First-principles data

We ran HSEsol on AlN [P6cc] and found that its V/N is 13 Å³ per atom. Measurements on AlN (P63mc) find a volume of 10.43 Å³/atom (diffraction).